Computed values

Calculations on the (010) surface of MgSiP2 (Pna21) (8.1 Å film) with PBE yield a calculated band gap of 1.60 eV. When bulk MgSiP2 (chalcopyrite, I-42d) is measured, the band gap is 2.03 eV (298 K, pseudodirect, E perpendicular to c, photoconductivity).
Calculations on a two-dimensional structure of WMoS₂Te₂ (Cm) (2 monolayers) with rev-vdW-DF2 yield a calculated band gap of 1.16 eV.
With r²SCAN, we obtain for the (100) surface of hafnium titanium nitride (HfTi₅N₆) (C2/m) (t_film = 9.0 Å) a calculated band gap of 0.00 eV.
With HSE06, we obtain for ferroelectric LiTaO3 (R3c) a calculated band gap of 5.32 eV. In the lab, LiTaO3 (R3c) shows a band gap of 4.8 eV (powder, UV-vis diffuse reflectance).
Calculations on PtCuTeS (I4̄m2) with r²SCAN yield a calculated band gap of 0.00 eV.
With RPBE, we obtain for TaSi₃C₄ (P3m1) a calculated band gap of 0.00 eV.
Calculations on the (100) surface of ZrSe₂ (zirconium diselenide) (P2₁/c) (t_film = 19.2 Å) with HSE06 yield a calculated band gap of 0.91 eV. As measured, bulk ZrSe2 (P-3m1) has an optical gap of 1.2 eV (nominal composition, actually Se-deficient, optical measurements).
With HSE06+D3(BJ), we obtain for LiF (lithium fluoride) a calculated band gap of 12.34 eV. Experiment gives it a band gap of 13.7 eV (single crystal, direct).
With PBEsol, we obtain for MoWPt₄NiSi₅ (Pm) a calculated band gap of 0.00 eV.
Calculations on the (112̄0) surface of cadmium zinc selenide (CdZnSe₂) (P3m1) (t_film = 6.3 Å) with PBEsol yield a calculated band gap of 1.83 eV. When bulk CdZnSe2 (alloy, F-43m) is measured, the band gap is 2.1 eV (experimental value quoted from Adachi's 2009 compilation).
With PBEsol, we obtain for the (112̄0) surface of Lu₂PBi (R3̄m) (t_film = 4.0 Å) a calculated band gap of 0.66 eV.
Calculations on GeSiO4 (C2) with HSE06@PBE yield a calculated band gap of 6.37 eV.
Calculations on a sheet of CdI2-type GeI2 (P-3m1) (2 layers) with PBE0@PBE yield a calculated band gap of 3.41 eV. When bulk GeI2 (P-3m1) is measured, the band gap is 2.59 eV (optical measurement).
With r²SCAN, we obtain for the (100) surface of SrPbZrTiO6 (I-4) (5.7 Å film) a calculated band gap of 3.69 eV.
With vdW-DF-cx, we obtain for the (100) surface of Y-Pd-Pb compound Y₂Pd₂Pb (P4/mbm) (t_film = 11.6 Å) a calculated band gap of 0.00 eV.
With HSE06@PBE, we obtain for the (100) surface of ZrO₂ (zirconium dioxide) (Pca2₁) (t_film = 7.9 Å) (remark: doubtful: the cells may differ in a second way, such as a distortion that only some of them made, so their differences needn't come from the stated change) a calculated band gap of 5.48 eV. Experiment gives bulk ZrO2 (phase not stated) a band gap of 5.8 eV.